Compound	Space group	experiment	Method	Remark	Calculated band gap [eV]
InNbWO6	Imma	-	HSE06	-	3.29
chalcopyrite-type N₂NaP	-	-	HSE06	-	6.17
cubic AlF₆Lu	#201	-	HSE06	-	9.68
rhombohedral Ge₃O₈Sn₂	#166	-	r²SCAN	-	3.72
monoclinic O₇Rb₂U₂	#14	-	HSE06	-	3.64
orthorhombic Bi₃KNi₃Ti₂	#44	-	HSE06	-	0.43
hexagonal BrOTl₃	#194	-	an optimally tuned hybrid with spin-orbit coupling	-	1.68
tetragonal GeO₄Ti	#119	-	DD-r2SCANH with spin-orbit coupling	-	4.69
LaZrO2N	Pnma	band gap 2.8 eV	G0W0 with spin-orbit coupling	-	3.05
double perovskite Ba₂LuO₆Ta	-	-	HSE06	-	5.07
hexagonal AcInN₂	#194	-	HSE06	-	0.92
hexagonal As₄INaO₆	#191	-	HSE06	-	3.62
orthorhombic S₃SiSr	#64	-	HSE06	-	4.17
SrCaTl14	P4mm	-	r²SCAN	-	0.00
monoclinic CaCs₂O₄Si	#11	-	DD-r2SCANH with spin-orbit coupling	-	7.45
triclinic ClF₂Si	#2	-	r2SCAN+rVV10	-	2.20
orthorhombic BrCrSe	#38	-	HSE06	-	1.24
CsTl7(TeO3)4	P1	-	G0W0 with spin-orbit coupling	-	3.75
orthorhombic O₃ScSm	#62	O3ScSm (Pnma): optical gap 5.55 eV (from extrapolating the direct absorption edge, at an unstated temperature, by spectroscopic ellipsometry, on a film)	HSE06	4f levels left out	6.23
rhombohedral CdSe₂Zn	#160	CdSe2Zn (alloy, F-43m): band gap 2.1 eV (experimental value quoted from Adachi's 2009 compilation)	HSE06	-	1.67
Cs2CdTiSe4	Imm2	-	HSE06	-	2.98
orthorhombic As₂Cu₂LaNa	#58	-	HSE06	-	0.00
KBr	Pm-3m	KBr (Fm-3m): band gap 7.4 eV	r2SCAN+rVV10	-	4.81
tetragonal ClFK	#139	-	HSE06	-	4.54
rock-salt MnTe	-	MnTe (NiAs type, P63/mmc): band gap 1.3 eV (bulk crystal)	HSE06	-	0.94
orthorhombic HNa₂SbSr	#51	-	HSE06	-	0.87
orthorhombic CuLuSe₂	#62	-	HSE06	-	2.20
monoclinic Se₄SiSn₂	#7	-	G0W0 with spin-orbit coupling	-	1.94
CaSnSiO5	C2/c	-	r²SCAN	-	4.25
tetragonal Cd₂P₄SiSn	#82	-	G0W0 with spin-orbit coupling	-	2.03
orthorhombic B₆CLi	#38	-	GW (G0W0 from r2SCAN)	-	2.41
trigonal Ba₆H₂IN₃	#164	-	r2SCAN+rVV10	-	1.28